Simulation summary

Measurements on Co (Im-3m) find an ordered moment of 1.7 μB (film, for Co). LDA predicts that cobalt [Im-3m] has a density of states N(E) averaged over approximately E_F ± 0.2 eV of 1.548 states/eV per atom, a Fermi-surface average of v_F of 2.980 10⁵ m/s, a spin polarization P close to the Fermi level of -80.50 %, a highest spin moment of any atom of 1.673 Bohr magnetons and a relative energy vs. the Pm-3n polymorph of 14.66 meV atom⁻¹.
HSE06 gives SrCoGaO6 [P312] a theoretical band gap of 0.00 eV.
PBEsol+DMFT predicts that MnFeGe2 [P4/mmm] (fixed MnFeSi2 cell) has a highest long-lived on-site d-electron moment in the paramagnetic (PM) phase of 0.381 Bohr magnetons, a max. instantaneous d moment of 1.826 Bohr magnetons and a quasiparticle mass enhancement 1/Z of 1.390.
rev-vdW-DF2 predicts that Mo2W2S7Te [P3m1] has an average volume per atom of 18.8 Å³ per atom.